First-principles data

Within LDA, tetragonal OTi [P4<sub>2</sub>/mmc] (at a pressure of 10 GPa) (remark: doubtful) is found to have an electronic density of states near the Fermi level (within about 0.2 eV) of 0.582 states/eV per atom.
rhombohedral ordered In<sub>0.6</sub>Ga<sub>0.4</sub>P [R3m] was studied in GFN1-xTB (tight binding), where its C44 equals 27.01 GPa.
Within PET-MAD-S 1.6 (machine-learned potential), monoclinic ordered Sn<sub>0.5</sub>Ge<sub>0.25</sub>Si<sub>0.25</sub> [C2/m] (under biaxial strain of +3% in the (100) plane) is found to have a strain-induced change in total energy of 18.13 meV per atom and a half-trace of the in-plane stress tensor (compression negative) of 3.296 GPa.
Within PBEsol, orthorhombic CdGe<sub>2</sub>MgO<sub>6</sub> [Pmn2<sub>1</sub>] (fixed MgCdSn<sub>2</sub>O<sub>6</sub> cell) is found to have a mean NN distance of 2.047 Å and an average of the 6 shortest interatomic distances from the Ge site of 2.025 Å.
trigonal ordered ZnS<sub>0.625</sub>Se<sub>0.375</sub> [P3m1] (+1% uniaxial deformation along [1-100]) was studied in r2SCAN, where its m<sub>h</sub>* (harmonic average over directions) equals 0.466 m_e, its strain-induced change in total energy equals 0.596 meV per atom and its σ (uniaxial, tension positive) equals 0.914 GPa.
monoclinic Cl<sub>2</sub>Sb<sub>2</sub>ScTa [P2/m] was studied in LDA, where its electronic density of states near the Fermi level (within about 0.2 eV) equals 0.523 states/eV per atom.
Within MACE-MPA-0 (machine-learned potential), tetragonal Se<sub>4</sub>SnTi [I-4] is found to have a G<sub>H</sub> of 2.44 GPa, an E<sub>Hill</sub> of 5.63 GPa, a C11 of 6.35 GPa, a C12 of -3.02 GPa, a C13 of 2.83 GPa and a C33 of 16.82 GPa.
tetragonal Ba<sub>3</sub>Hf<sub>2</sub>O<sub>12</sub>SrZr<sub>2</sub> [I4mm] was studied in PBE (remark: doubtful), where its m<sub>h</sub>* (harmonic average over directions) equals 1.204 m_e.
Within PBEsol, hexagonal CoSi [P6<sub>3</sub>/mmc] is found to have a bulk modulus of 199 GPa. As measured, CoSi (P213) has a bulk modulus of 207 GPa.
orthorhombic ordered W<sub>0.75</sub>Mo<sub>0.25</sub>S<sub>2</sub> [Pmm2] (under biaxial strain of -2.4% in the (010) plane) was studied in CHGNet 0.3.0+D3(BJ) (machine-learned potential), where its average volume per atom equals 17.3 A^3/atom.
Within RPBE, cubic CoCuInNi [F-43m] is found to have an average volume per atom of 14.1 A^3/atom.
Within rVV10, CdCl2-type CoCl2 [R-3m] is found to have a C44 of 6.29 GPa, a maximum local spin moment of 2.505 μ_B and a Poisson's ratio (Voigt–Reuss–Hill average) of 0.315. Experimentally, it has an ordered moment of 3.1 μB (rhombohedral, for Co, neutron diffraction).